Simulation summary

Calculations on epsilon-tricobalt nitride with PBEsol+DMFT yield a calculated band gap of 0.0 eV.
Calculations on β-tin telluride (+3% uniaxial strain parallel to [110]) with hybrid DFT (HSE06) yield a calculated band gap of 0.0 eV. In the lab, unstrained SnTe (NaCl type, Fm-3m) shows a band gap of 0.18 eV (at L).
Calculations on β-MoB [Cmcm] with hybrid DFT (HSE06) yield a calculated band gap of 0.0 eV. In the lab, MoB (Cmcm) shows a band gap of 0 eV (β, metallic, no gap).
With optPBE-vdW, we obtain for Ag3SeO4F [No. 215] a calculated band gap of 0.2 eV.
With DFT (LDA), we obtain for SrNiAuCd [No. 160] (under biaxial strain of +4.5% in the (11-20) plane) a calculated band gap of 0.0 eV.
With B3LYP, we obtain for Pb5S2Te3 [No. 12] a calculated band gap of 1.5 eV.
With mBJ+SOC, we obtain for SiSn [No. 44] (-4.5% uniaxial strain parallel to [001]) a calculated band gap of 0.2 eV.
With r2SCAN-L, we obtain for SrCaPb2TeSe3 [Pm] a calculated band gap of 1.7 eV.
Calculations on TaAu3Zn2 [No. 123] (lattice parameters set to TaCu3Zn2 values) with DFT (r2SCAN) yield a calculated band gap of 0.0 eV.
With HISS, we obtain for AuCoPd2As2 [No. 115] a calculated band gap of 0.0 eV.
With hybrid DFT (HSE06), we obtain for Hf3TiRh4As4 [No. 215] a calculated band gap of 1.4 eV.
Calculations on ZrSn2S6 [No. 12] with optB86b-vdW yield a calculated band gap of 0.3 eV.
With DFT-PBEsol, we obtain for Ba2CaNbO6 [No. 12] (-1.5% uniaxial strain parallel to [100]) a calculated band gap of 0.0 eV.
With HISS, we obtain for TiMoNbIr [F-43m] a calculated band gap of 0.0 eV.
Calculations on iridarsenite (IrAs2) [P21/c] with HSEsol yield a calculated band gap of 1.3 eV. When it is measured, the optical gap is 1.0 eV (300 K, direct, approximate).
With HSE12s, we obtain for Ni2CuIn3 [No. 164] a calculated band gap of 0.0 eV.
With HSE12, we obtain for CaZn2Al [No. 166] a calculated band gap of 0.0 eV.
Calculations on La6WO12 [No. 148] with DD-r2SCANH yield a calculated band gap of 5.5 eV.
Calculations on Ti5Ru4Al [No. 123] with vdW-DF yield a calculated band gap of 0.0 eV.
With DFT (LDA), we obtain for barium zirconate [No. 148] a calculated band gap of 4.3 eV. Measurements on BaZrO3 (cubic perovskite, Pm-3m) find a band gap of 4.76 eV (UV-visible transmittance).
With DFT (LDA), we obtain for TaW3Ru2 [No. 65] a calculated band gap of 0.0 eV.
With r2SCAN+rVV10, we obtain for Sc2Ni2Ge [No. 71] (under biaxial strain of +1% in the (010) plane) a calculated band gap of 0.0 eV.
Calculations on full-Heusler MnRh2Sb [No. 225] with DFT (r2SCAN) yield a calculated band gap of 0.0 eV.
Calculations on KAg2CuO2 [I4/mmm] with DFT-PBEsol yield a calculated band gap of 0.0 eV.